{"compound": "Mg2Cd3Te5", "space_group": "R3m, rhombohedral", "system": "-1% (10-10) biaxial strain", "method": "hybrid DFT (HSE06)", "c [angstrom]": 55.83, "calculated density [g/cm^3]": 4.951, "mean distance to the closest neighbouring atom [angstrom]": 2.804, "minimum first-shell distance around Te [angstrom]": 2.785, "d_max from Te to its first coordination shell [angstrom]": 2.834, "εzz (z normal to the (10-10) plane) [%]": 0.960}
{"compound": "Cu2CdTiS4", "space_group": "I-42m, tetragonal", "system": "-0.5% [100] uniaxial strain", "method": "DFT (r2SCAN)", "c [angstrom]": 10.62, "calculated density [g/cm^3]": 4.301, "mean distance to the closest neighbouring atom [angstrom]": 2.324, "minimum first-shell distance around Ti [angstrom]": 2.291, "d_max from Ti to its first coordination shell [angstrom]": 2.291, "mean ε_trans [%]": 0.213}
{"compound": "alpha-Ti", "system": "+2.4% (10-10) biaxial strain", "experimental value": "unstrained Ti (hcp, P63/mmc): a = 2.95, c = 4.67 Å; unstrained Ti (hex, P63/mmc): density 4.51 g/cm³", "method": "DFT (r2SCAN)", "c [angstrom]": 4.745, "calculated density [g/cm^3]": 4.468, "mean distance to the closest neighbouring atom [angstrom]": 2.910, "minimum first-shell distance around Ti [angstrom]": 2.910, "d_max from Ti to its first coordination shell [angstrom]": 3.007, "εzz (z normal to the (10-10) plane) [%]": -1.925}
{"compound": "Bi2S2Se", "space_group": "R-3m", "system": "-0.8% uniaxial strain along [1-100]", "method": "r2SCAN+D3(BJ)", "c [angstrom]": 28.50, "calculated density [g/cm^3]": 6.898, "mean distance to the closest neighbouring atom [angstrom]": 2.792, "minimum first-shell distance around S [angstrom]": 2.725, "d_max from S to its first coordination shell [angstrom]": 2.732, "mean ε_trans [%]": 0.268}
{"compound": "corundum V2O3", "space_group": "R-3c, rhombohedral", "system": "-2% (10-10) biaxial strain", "experimental value": "unstrained V2O3 (R-3c): a = 4.942, c = 14.016 Å (diffraction), density 4.87 g/cm³ (293 K)", "method": "DFT (PBEsol)", "c [angstrom]": 13.94, "calculated density [g/cm^3]": 5.410, "mean distance to the closest neighbouring atom [angstrom]": 1.928, "minimum first-shell distance around O [angstrom]": 1.926, "d_max from O to its first coordination shell [angstrom]": 2.009, "εzz (z normal to the (10-10) plane) [%]": 2.324}
{"compound": "CaMo2O4", "space_group": "I41/amd, tetragonal", "system": "+3.6% [100] uniaxial strain", "method": "hybrid DFT (HSE06)", "c [angstrom]": 7.247, "calculated density [g/cm^3]": 5.703, "mean distance to the closest neighbouring atom [angstrom]": 2.136, "minimum first-shell distance around Mo [angstrom]": 2.114, "d_max from Mo to its first coordination shell [angstrom]": 2.171, "mean ε_trans [%]": -1.091}
{"compound": "TlScF6", "space_group": "R-3, rhombohedral", "method": "hybrid DFT (HSE06)", "c [angstrom]": 14.44, "calculated density [g/cm^3]": 4.332, "mean distance to the closest neighbouring atom [angstrom]": 2.033, "minimum first-shell distance around Sc [angstrom]": 2.016, "d_max from Sc to its first coordination shell [angstrom]": 2.016}
{"compound": "NOBrF4", "space_group": "I4cm, tetragonal", "system": "pressurized to 3 GPa", "method": "HSE06+D3", "remark": "doubtful: two programs disagree under rVV10", "c [angstrom]": 10.34}
{"compound": "WS2", "space_group": "R-3m, rhombohedral", "method": "r2SCAN+D3(BJ)", "remark": "doubtful: two programs disagree under rVV10", "c [angstrom]": 18.15}
{"compound": "MgZn5Te6", "space_group": "P3m1", "system": "-0.8% biaxial strain in the (10-10) plane", "method": "DFT (r2SCAN)", "c [angstrom]": 21.30, "calculated density [g/cm^3]": 5.308, "mean distance to the closest neighbouring atom [angstrom]": 2.645, "minimum first-shell distance around Zn [angstrom]": 2.631, "d_max from Zn to its first coordination shell [angstrom]": 2.663, "εzz (z normal to the (10-10) plane) [%]": 0.624}
{"compound": "NaDyS2", "space_group": "R-3m, rhombohedral", "system": "-2% (11-20) biaxial strain", "experimental value": "unstrained NaDyS2 (α-NaFeO2 type, R-3m): a = 3.978, c = 19.92 Å (X-ray diffraction)", "method": "DFT (PBEsol)", "c [angstrom]": 19.33, "calculated density [g/cm^3]": 4.853, "mean distance to the closest neighbouring atom [angstrom]": 2.716, "minimum first-shell distance around Dy [angstrom]": 2.683, "d_max from Dy to its first coordination shell [angstrom]": 2.712, "εzz (z normal to the (11-20) plane) [%]": 1.080}
{"compound": "Ba2Ag2SeTeF2", "space_group": "P4mm, tetragonal", "system": "+3% (100) biaxial strain", "method": "hybrid DFT (HSE06)", "c [angstrom]": 9.962, "calculated density [g/cm^3]": 6.120, "mean distance to the closest neighbouring atom [angstrom]": 2.744, "minimum first-shell distance around Ba [angstrom]": 2.635, "d_max from Ba to its first coordination shell [angstrom]": 2.752, "εzz (z normal to the (100) plane) [%]": -1.897}